DFT results

Task: estimate the GGA-PBEsol result for Cu2ZnGeSe4 [I-4] (-1.5% biaxial strain in the (001) plane).
Answer: volume 21.2 Å³/atom
Measurements on unstrained Cu2ZnGeSe4 (I-42m) find a volume of 21.73 Å³/atom (diffraction).

Q: What does rev-vdW-DF2 give for tetragonal GeSnS2 [P4mm] (remark: without LO-TO splitting)?
A: The highest zone-center phonon is 204 cm-1.

Task: estimate the optB88-vdW result for a 2D sheet of indium oxychloride (InOCl) (-1.2% biaxial strain in its plane).
Answer: energy relative to the unstrained cell 2.715 meV/atom and mean in-plane stress, positive in tension -1.498 N/m

Task: estimate the GGA-PBEsol result for monoclinic RuPdNi2Ge4 [Pm] (+0.5% biaxial strain in the (001) plane).
Answer: volume 14.3 Å³/atom

Task: estimate the GGA-PBEsol result for monoclinic Ge3Si3N8 [Pm] (-0.75% biaxial strain in the (001) plane).
Answer: energy relative to the unstrained cell 1.648 meV/atom and mean in-plane stress, positive in tension -2.987 GPa

Q: What does HSE06 give for orthorhombic K3LiGe4 [Pnma]?
A: The calculated band gap is 1.79 eV.

Task: estimate the GGA-PBE result for SiGe [Pmm2].
Answer: hole mass (harmonic mean over directions) 0.135 m_e

Task: estimate the AM05 result for a 2D sheet of NbSSe (+1.5% biaxial strain in its plane).
Answer: work function 5.72 eV

Q: What does GGA-PBEsol give for tetragonal silver perrhenate (AgReO4) [I4_1/a]?
A: The lattice constant a is 5.341 Å, the lattice constant c is 11.32 Å, the density is 7.366 g/cm³ and the mean distance to the nearest neighbour is 1.874 Å.
In experiments on AgReO4 (I41/a), a = 5.372, c = 11.793 Å (297 K, diffraction) and the density is 7.05 g/cm³ (298 K).

Q: What does GGA-PBEsol give for orthorhombic Ga2AlN3 [Immm] (-2% uniaxial strain along [100])?
A: The energy relative to the unstrained cell is 5.183 meV/atom and the uniaxial stress, positive in tension is -9.310 GPa.

Task: estimate the r2SCAN+rVV10 result for demicheleite-(Br) (bismuth sulfobromide) (+3.6% uniaxial strain along [010], other dimensions held).
Answer: calculated band gap 2.13 eV
When unstrained BiSBr (Pnma) is measured, the optical gap is 1.96 eV (optical absorption).

Task: estimate the WC result for rhombohedral Mn2FeTe3 [R32] (-2.25% biaxial strain in the (0001) plane).
Answer: magnetic moment 1.56 μB/atom

Task: estimate the PET-OMat-S (machine-learned potential) result for hexagonal HfZrN2 [P-6m2] (+1.6% biaxial strain in the (0001) plane).
Answer: volume 12.2 Å³/atom

Task: estimate the WC result for rhombohedral NaNbN2 [R-3m].
Answer: calculated smallest direct gap 1.246 eV

Q: What does B3PW91 give for 1T-tin diselenide (+1% uniaxial strain along [1-100])?
A: The calculated smallest direct gap is 1.736 eV.
Measurements on unstrained SnSe2 (P-3m1) find a smallest direct gap of 1.62 eV (optical measurement).

Task: estimate the GGA-PBEsol result for CsCl-type MgRh.
Answer: volume 14.7 Å³/atom
Measurements on it find a volume of 14.88 Å³/atom (diffraction).

Task: estimate the PET-OMAD-S (machine-learned potential) result for tetragonal YIn2GaN4 [I4/mmm].
Answer: volume 12.4 Å³/atom

Q: What does GGA-PBE give for rhombohedral Ge2ZrTiO6 [R3m] (-1.2% uniaxial strain along [0001])?
A: The calculated band gap is 2.36 eV.

Q: What does r2SCAN+D3(BJ) give for orthorhombic Sn7ZnO8 [Pmm2] (-0.5% biaxial strain in the (001) plane)?
A: The longest distance from O to its first shell of neighbours is 2.241 Å and the strain normal to the (001) plane is 0.247 %.

Q: What does WC give for Fe3Pd [P-6m2] (remark: doubtful: it includes the strain energy of another functional's geometry)?
A: The formation energy is 0.18 eV/atom.

Task: estimate the GGA-PBEsol result for monoclinic hafnium silicate (HfSiO4) [C2] (remark: doubtful: it includes the strain energy of another functional's geometry).
Answer: formation energy -2.94 eV/atom
As measured, HfSiO4 (I41/amd) has a formation enthalpy of -2050 kJ/mol (powder, 298 K, drop solution calorimetry).

Task: estimate the HSE06 result for a sheet of MoS2.
Answer: calculated smallest direct gap 2.425 eV

Q: What does SevenNet-0 (machine-learned potential) give for tetragonal Mo5RuAl2 [P-4m2]?
A: The elastic constant C44 is 56.71 GPa.

Q: What does GGA-PBE give for cubic Mg3ZnO4 [Pm-3m] (+0.5% uniaxial strain along [110])?
A: The lowest optical phonon at the zone centre (negative if imaginary) is 176.3 cm⁻¹, the mean electronic relative permittivity is 3.731 and the long-wavelength refractive index (mean over directions) is 1.932.